DFT results

According to r²SCAN+SOC, the (10-10) YScN2 surface in R-3m, No. 166 (film thickness 4.8 Å) has a work function of 3.4 eV. At the DFT (r2SCAN) level, the (100) Ir3Pt surface in I4/mmm, No. 139 (film thickness 5.8 Å) shows a work function of 5.6 eV. According to r²SCAN+SOC, the (111) L12 NbRh3 surface (film thickness 8.9 Å) has a work function of 4.9 eV. At the mBEEF level, the (010) surface of CrPdAs in Pnma (3.8 Å film) shows a work function of 4.7 eV. According to DFT (r2SCAN), the (110) rock-salt SnAs surface in Fm-3m, No. 225 (film thickness 8.1 Å) has a work function of 5.0 eV. At the r²SCAN+SOC level, the (001) Ca3RhCu surface in Pmmn, No. 59 (film thickness 12.9 Å) shows a work function of 3.2 eV. At the DFT (r2SCAN) level, the (100) Sc2Zn surface in Pnma, No. 62 (film thickness 6.1 Å) shows a work function of 2.9 eV. According to DFT (PBEsol), the (111) L12 Mn3Sb surface in Pm-3m, No. 221 (film thickness 4.3 Å) has a work function of 4.5 eV. At the BLYP level, the (111) surface of Ti2Rh6B in Fm-3m (9.0 Å film) shows a work function of 4.6 eV. According to hybrid DFT (HSE06), the (001) SrLaAu3 surface in Cmcm, No. 63 (film thickness 4.6 Å) has a work function of 3.5 eV. At the DFT (r2SCAN) level, S on the Se site (site 1 of 8) in a sheet of Hf3Ti2Se8Te2 (substitution level 1/16) shows a work function of 5.2 eV. According to MS-PBEl, the (100) Zr2VN2 surface in C2/m, No. 12 (film thickness 9.0 Å) has a work function of 3.7 eV. At the TASK level, a film, in (11-20) orientation, of YHfP2 (approximately 8 Å thick, indexed in the unit cell of the ordered structure) shows a work function of 3.2 eV. According to DFT (PBEsol), a film, in (110) orientation, of Co2GaAl (thickness ≈ 8 Å, Mn substituted for the outermost Al) has a work function of 4.9 eV. In the lab, the (001) surface of TaC (Fm-3m) shows a work function of 4.3 eV ((001) face, experiment quoted from Aizawa). According to rev-vdW-DF2, the (001) surface of rock-salt TaC in Fm-3m (8.9 Å film) has a work function of 3.8 eV. At the HISS level, the (10-10) Hf2NiAsP surface in P6_3/mmc, No. 194 (film thickness 6.5 Å) shows a work function of 4.0 eV.